- tetragonal Na<sub>2</sub>ZnSiSe<sub>4</sub> (space group P4/nbm, No. 125): r2SCAN+rVV10 energy of formation -0.91 eV per atom
- orthorhombic Sr<sub>2</sub>SiO<sub>4</sub> (space group Pnma, No. 62): HSE energy of formation -3.10 eV per atom [experimental value: formation enthalpy = -2305 kJ/mol (orthorhombic, 298 K)]
- monoclinic BiSiAsO<sub>5</sub> (space group P2<sub>1</sub>, No. 4): r²SCAN energy of formation -1.90 eV per atom
- CuTi4Se8 (space group P-3m1): r2SCAN+rVV10 energy of formation -1.20 eV per atom
- triclinic Ca<sub>3</sub>Ag<sub>8</sub>BeV<sub>16</sub>O<sub>48</sub> (space group P1, No. 1): r2SCANh energy of formation -2.28 eV per atom
- rhombohedral Bi<sub>7</sub>Te<sub>8</sub>Se<sub>2</sub>Cl<sub>2</sub> (space group R-3m, No. 166): r2SCAN+rVV10 energy of formation -0.41 eV per atom
- cubic Li<sub>3</sub>Cd<sub>28</sub>VSe<sub>32</sub> (lithium cadmium vanadium selenide) (space group P-43m, No. 215): r2SCAN+rVV10 energy of formation -0.74 eV per atom
- triclinic Ni<sub>15</sub>MnO<sub>16</sub> (nickel manganese oxide) (space group P-1, No. 2): r2SCAN+U energy of formation -1.28 eV per atom
- cubic Sr<sub>2</sub>P<sub>7</sub>Br (space group P2<sub>1</sub>3, No. 198): r²SCAN energy of formation -0.86 eV per atom
- orthorhombic FeB<sub>2</sub> (iron boride) (space group Pnma, No. 62): r²SCAN energy of formation -0.14 eV per atom
- monoclinic Li<sub>7</sub>Ta<sub>11</sub>N<sub>16</sub> (lithium tantalum nitride) (space group P2/m, No. 10): r²SCAN energy of formation -1.27 eV per atom
- triclinic CsNbWO<sub>5</sub>F<sub>2</sub> (space group P1, No. 1): r2SCAN+rVV10 energy of formation -2.83 eV per atom
- trigonal NaSr<sub>6</sub>Ni<sub>8</sub>Ir<sub>2</sub>Zn<sub>3</sub>Si<sub>2</sub> (space group P-3m1, No. 164): r2SCAN+rVV10 energy of formation -0.28 eV per atom
- Sb4TeSe5 (space group P2/m): r2SCAN+rVV10 energy of formation -0.23 eV per atom
- orthorhombic ordered BeW<sub>0.5</sub>Mo<sub>0.5</sub>N<sub>2</sub> (space group Pmn2<sub>1</sub>, No. 31): r²SCAN energy of formation -0.92 eV per atom
- orthorhombic RhSn<sub>12</sub>Ge<sub>2</sub>SbO<sub>32</sub> (space group Fmmm, No. 69): HSE energy of formation -1.60 eV per atom
- monoclinic ordered In<sub>0.75</sub>Ga<sub>0.25</sub>N (space group Cm, No. 8): r2SCAN+rVV10 energy of formation -0.24 eV per atom
- triclinic ScTi<sub>3</sub>O<sub>8</sub> (scandium titanium oxide) (space group P-1, No. 2): r2SCAN+U energy of formation -3.19 eV per atom
- CaN2 (space group I4/mmm), no spin: r²SCAN energy of formation -0.62 eV per atom
- orthorhombic Ti<sub>5</sub>TaAlSnO (space group Pmn2<sub>1</sub>, No. 31): r²SCAN energy of formation -0.86 eV per atom
- orthorhombic PdGaF<sub>7</sub> (palladium gallium fluoride) (space group Cmcm, No. 63): r2SCAN+rVV10 energy of formation -2.01 eV per atom
- monoclinic Li<sub>6</sub>Zr<sub>2</sub>O<sub>7</sub> (lithium zirconium oxide) (space group C2/c, No. 15): r²SCAN energy of formation -2.78 eV per atom
- triclinic Sc<sub>4</sub>Cr<sub>5</sub>MoO<sub>24</sub> (scandium chromium molybdenum oxide) (space group P1, No. 1): r2SCAN+rVV10 energy of formation -2.43 eV per atom
- W5Mo3Se8S16 (space group C2): HSE06+D3 energy of formation -0.64 eV per atom
- Li6Rh4Pt8Ge3Si3 (space group C2/m): r2SCAN+rVV10 energy of formation -0.72 eV per atom
- RaNbO3 (space group Amm2): r2SCAN+rVV10 energy of formation -3.06 eV per atom
- orthorhombic CsLa<sub>3</sub>Ir<sub>3</sub>Si<sub>10</sub> (cesium lanthanum iridium silicide) (space group Pmmn, No. 59): r²SCAN energy of formation -0.76 eV per atom
- orthorhombic SrLaSc<sub>2</sub>O<sub>5</sub>F (space group Cmc2<sub>1</sub>, No. 36): r²SCAN energy of formation -3.78 eV per atom
- trigonal Hf<sub>5</sub>PbSnB<sub>8</sub> (hafnium lead tin boride) (space group P3m1, No. 156): r²SCAN energy of formation -0.85 eV per atom
- hexagonal Hf<sub>2</sub>Zr<sub>2</sub>NbC<sub>4</sub>N (space group P6<sub>3</sub>/mmc, No. 194): r²SCAN energy of formation -1.18 eV per atom
- monoclinic Ba<sub>3</sub>Fe<sub>2</sub>O<sub>8</sub> (barium iron oxide) (space group C2/m, No. 12): r2SCAN+U energy of formation -2.10 eV per atom
- zinc-blende CdS (space group F-43m): r2SCAN+rVV10 energy of formation -0.79 eV per atom [experimental value: formation enthalpy = -148 kJ/mol (give or take 0.022, at 298 K, by oxide melt solution calorimetry)]